First-principles data

* Ti2SiGe (Pmmm), -3% uniaxial strain along [001], other dimensions held: PBEsol DOS within ~0.2 eV of EF 0.570 states/eV per atom, total energy per atom referenced to zero strain 5.591 meV/atom, uniaxial stress σ (positive in tension) -3.991 GPa
* orthorhombic Ti3Sn: PBE first-shell Ti bond distance (max.) 3.056 Å
* Mn2FePt9 (P4/mmm, #123): r²SCAN+rVV10 (remark: doubtful: it includes the strain energy of another functional's geometry) heat of formation -0.45 eV/atom
* AgAsS2 (R-3), +1% biaxial strain in the (0001) plane: PBEsol theoretical direct band gap 1.229 eV; vs experiment: unstrained AgAsS2 (phase not stated): smallest direct gap = 2.14 eV (293 K, photoconductivity spectral maximum)
* ScY6Li (P-6m2, #187): r2SCAN DOS within ~0.2 eV of EF 1.756 states/eV per atom
* ZrPt7Si8 (Pm, #6): SCAN DOS within ~0.4 eV of EF 0.326 states/eV per atom
* LaYNb2O8 (C2, #5), -1.5% [010] uniaxial strain, lateral dimensions fixed: r²SCAN+rVV10 total energy per atom referenced to zero strain 1.982 meV/atom, uniaxial stress σ (positive in tension) -3.286 GPa
* Sn2SSe3, nanosheet: r2SCAN theoretical bandgap energy 1.08 eV
* NaOH (Pbcm, #57): PBE+D3 heat of formation -1.47 eV/atom; vs experiment: NaOH (α, Cmcm): formation enthalpy = -426.6 kJ/mol (298 K)
* Nb3Sn (Pm-3m, #221): WC theoretical bandgap energy 0.00 eV; vs experiment: Nb3Sn (phase not stated): band gap = 0 eV (a metal, no gap)
* HfZr2NbO8 (P-4m2, #115), -2% isotropic strain within the (110) plane: PBEsol cell volume per atom 10.5 Å³/atom
* LaBN2 (P-1, #2), -1.5% isotropic strain within the (010) plane: PBEsol first-shell La bond distance (max.) 3.019 Å, εzz (z normal to the (010) plane) 1.389 %
* WMoO6, nanosheet, biaxially strained in plane by -1.5%: RPBE (remark: doubtful) vacuum work function 7.62 eV
* MnFeCo3Ni3 (Pmm2, #25): PET-OMat-S (machine-learned potential) heat of formation -0.04 eV/atom
* Nd2CuO4 (I4/mmm, #139), +0.75% isotropic strain within the (001) plane: PBEsol+U DOS within ~0.2 eV of EF 1.161 states/eV per atom, spin polarization ratio near the Fermi energy 94.11 %, largest local spin magnetic moment μ_spin 2.760 Bohr magnetons; vs experiment: Nd2CuO4 (I4/mmm): ordered moment = 1.3 μB (for Nd, roughly, at 0.4 K, by neutron scattering, on a single crystal)
* Ta2WCo9 (R3m, #160), +0.75% uniaxial strain parallel to [0001]: PBE DOS within ~0.4 eV of EF 0.948 states/eV per atom
* GaAlPSb (Pmm2, #25), in the GaAlAsSb lattice: PBE theoretical direct band gap 0.167 eV
* GeInSb3S7 (P3m1, #156), in the GeBiSb3S7 lattice: optB86b-vdW CBM effective mass 0.24 m0
* Y2ScAlN4 (R3m, #160), +1.5% shear deformation between [1-100] and [11-20]: PBEsol total energy per atom referenced to zero strain 0.887 meV/atom, shear component of the stress tensor 1.577 GPa
* Hf3ZrO8 (C2/c, #15): PBEsol ΔE vs. Amm2 order -0.134 meV/atom
* TaMo7 (C2/m), at 4 GPa: r2SCAN a-axis lattice constant 5.475 Å, unit-cell edge length b 8.922 Å, c-axis length 5.462 Å, crystal density 11.26 g/cm^3, average distance from each atom to its closest neighbor 2.719 Å, shortest Ta–neighbor distance in the first coordination shell 2.731 Å
* anatase TiO2 (I41/amd), +1.5% biaxial strain in the (001) plane: GFN1-xTB (tight binding) total energy per atom referenced to zero strain 2.967 meV/atom, mean in-plane normal stress in the tension-positive convention 3.105 GPa
* Al3As2Sb (Cm, #8): r²SCAN+D4 hole effective mass (harmonic mean over directions) 0.253 m0
* Sc2YN3 (Immm, #71): PBEsol (remark: doubtful: it includes the strain energy of another functional's geometry) heat of formation -1.95 eV/atom
* HgZnSSe (P3m1, #156): MACE-MPA-0 (machine-learned potential) heat of formation -0.43 eV/atom
* L10 NiCu: MACE-MPA-0 (machine-learned potential) cell volume per atom 11.5 Å³/atom
* TiSSe, nanosheet, in the HfSSe lattice: LDA (remark: doubtful) ionization energy 5.67 eV
* RuNiAl2 (P4/mmm, #123): r2SCAN DOS within ~0.2 eV of EF 0.333 states/eV per atom, average Fermi velocity 5.488 10⁵ m/s
* Cs2HgTiF6 (Fm-3m, #225), pressure: 3 GPa: HSE06 theoretical direct band gap 2.600 eV
* MoReS2Se2 (P-6m2, #187), +1.5% uniaxial strain parallel to [11-20]: r²SCAN+rVV10 DOS within ~0.2 eV of EF 0.417 states/eV per atom
* CsLiPb2Cl6 (P4/mmm, #123): PBE theoretical bandgap energy 2.21 eV
* MnTe (Fm-3m, #225), without spin polarization: PBE DOS within ~0.4 eV of EF 2.829 states/eV per atom, energy referenced to the solution from a ferromagnetic initial guess 1598 meV per Mn atom